Simulation summary

r²SCAN run on Be2Tc (P-62m, No. 189) finished: net magnetization = 0.35 μB/atom
r2SCAN+rVV10 with independent particles and HSE06's gap, at long wavelengths run on KBr2Cl (P2/m, No. 10), gap: HSE06, wavelength: 589, thickness: 500 finished: long-wavelength refractive index (IPA) = 2.03, independent-particle birefringence Δn in the long-wavelength limit = 1.223
r2SCAN+D4 run on silver bismuth telluride (Fdd2, No. 43) finished: atomic volume = 30.2 Å^3/atom; vs measured: AgBiTe2 (P-3m1): volume = 29.89 Å³/atom (diffraction)
HSE run on TlLaSe2 (R-3m) finished: calculated Eg (direct) = 2.68 eV, calculated band-gap energy (incl. SOC) = 2.05 eV